{"compound": "iridium indium selenide Ir4InSe8", "space_group": "F-43m, #216", "system": "(001) surface plane, 15.9 Å thick layer", "method": "hybrid DFT (HSE06)", "DOS within ~0.2 eV of E_F [states/eV per atom]": 0.386}
{"compound": "InAlPSb", "space_group": "P21/m", "system": "neutral P-on-Sb antisite, 32-atom cell", "method": "DFT-PBEsol", "DOS within ~0.4 eV of E_F [states/eV per atom]": 0.306}
{"compound": "ZrBi", "space_group": "P4/nmm", "system": "(101) surface, 13.4 Å film", "method": "DFT-PBEsol", "vacuum work function [eV]": 3.49}
{"compound": "Sn8Te5S3", "space_group": "Cm", "method": "rev-vdW-DF2", "formation energy from the elements [eV/atom]": -0.37}
{"compound": "MgPb2SnSe4", "space_group": "P-1", "method": "GW (G0W0 from PBEsol)", "calculated largest E_g near the Fermi energy [eV]": 0.522, "calculated E_LUMO − E_HOMO [eV]": 0.522}
{"compound": "Fe2Ni5", "space_group": "C2/c", "method": "DFT (LDA)", "remark": "doubtful: it includes the strain energy of another functional's geometry", "formation energy from the elements [eV/atom]": 0.01}
{"compound": "WFePd6 intermetallic", "space_group": "P4/mmm, #123", "system": "neutral palladium monovacancy (next to 4 Fe and 8 Pd), calculated in a cell of 32 atoms", "method": "DFT-PBEsol", "DOS within ~0.4 eV of E_F [states/eV per atom]": 0.933, "electron spin polarization in an energy window around E_F [%]": -47.33, "net spin magnetization integrated over the cell [μ_B]": 16.17, "max. atomic spin moment m_s [μ_B]": 3.348}
{"compound": "Cs2TiF4Cl2", "space_group": "C2/m, #12", "system": "(010) surface plane, 10.3 Å thick layer", "method": "hybrid DFT (HSE06)", "conduction band minimum below the vacuum level [eV]": 3.35}
{"compound": "vanadium gallium oxide V3GaO8", "space_group": "P1, #1", "method": "hybrid DFT (HSE06)", "remark": "doubtful", "calculated largest E_g near the Fermi energy [eV]": 0.868}
{"compound": "Mg3Cu8In intermetallic", "space_group": "P3m1, #156", "system": "magnesium-site tin (next to 12 Cu, 1 In and 3 Mg), on 1 of 9 sublattice sites", "method": "BEEF-vdW", "remark": "doubtful: it includes the strain energy of another functional's geometry", "ΔE_sub [eV]": 0.33}
{"compound": "Sc2AsTe", "space_group": "P63/mmc, #194", "system": "neutral arsenic self-interstitial, calculated in a cell of 32 atoms", "method": "DFT (r2SCAN)", "largest displacement magnitude among host-lattice atoms [Å]": 0.392}
{"compound": "Cd5ZnS3Te3", "space_group": "Cm", "system": "Ga substituting for Cd (site 2 of 5), 1 in 15", "method": "DFT (r2SCAN)", "cell parameter a [Å]": 16.11, "unit cell dimension b [Å]": 4.361, "unit-cell edge length c [Å]": 10.17, "average nearest-neighbor distance at the 4-coordinate dopant site [Å]": 2.539, "relative change in volume per atom [%]": -0.265}
{"compound": "KScRu2O6", "space_group": "Imm2", "system": "Bi substituting for Ru, 1 in 6", "method": "DFT (r2SCAN)", "ΔE_sub [eV]": 0.59}
{"compound": "MoSi2-type Ti2Pd", "system": "titanium-site aluminum, on 1 of 18 sublattice sites", "method": "r²SCAN+SOC", "ΔE_sub [eV]": -0.44}
{"compound": "Yb3Pt4 intermetallic", "space_group": "R-3, #148", "method": "DFT (r2SCAN)", "remark": "doubtful", "cell parameter a [Å]": 13.08, "lab value": "a = 12.888, c = 5.629 Å (diffraction)"}
{"compound": "BaCaAu2 intermetallic", "space_group": "Fm-3m, #225", "system": "(110) surface plane, 5.3 Å thick layer", "method": "hybrid DFT (HSE06)", "calculated band gap [eV]": 0.00}
{"compound": "YbPtBi", "space_group": "F-43m", "system": "Pd substituting for Pt, 1 in 16", "method": "hybrid DFT (HSE06)", "remark": "doubtful: it includes the strain energy of another functional's geometry", "ΔE_sub [eV]": 0.07}
{"compound": "NbRuCoAg intermetallic", "space_group": "Pmmm, #47", "method": "vdW-DF-cx", "remark": "doubtful: it includes the strain energy of another functional's geometry", "formation energy from the elements [eV/atom]": 0.11}
{"compound": "calcium indium arsenide CaInAs", "space_group": "P4/nmm, #129", "system": "(100) surface plane, 12.5 Å thick layer", "method": "DFT (r2SCAN)", "surface formation energy [J/m²]": 0.80}
{"compound": "uranium borocarbide", "space_group": "Cmcm, #63", "method": "DFT (r2SCAN)", "DOS within ~0.4 eV of E_F [states/eV per atom]": 1.136}
{"compound": "ScNi2AsO6", "space_group": "R3, #146", "system": "neutral nickel monovacancy (site 2 of 2), calculated in a cell of 40 atoms", "method": "PBEsol+DMFT", "largest persistent d-electron local moment in the paramagnet [μ_B]": 1.840, "max. instantaneous d moment [μ_B]": 1.895}
{"compound": "tetragonal YC2", "space_group": "I4/mmm", "system": "(001) surface, 6.1 Å film", "method": "r²SCAN+rVV10", "surface formation energy [J/m²]": 1.28}
{"compound": "Y2IrRh intermetallic", "space_group": "Fm-3m, #225", "method": "hybrid DFT (HSE06)", "DOS within ~0.4 eV of E_F [states/eV per atom]": 0.296}
{"compound": "lanthanum tantalum oxide LaTa4O12", "space_group": "Im-3m, #229", "system": "neutral lanthanum self-interstitial, 34-atom supercell, referenced to the pure elements", "method": "hybrid DFT (HSE06)", "remark": "doubtful: it includes the strain energy of another functional's geometry", "E_form [eV]": -11.31}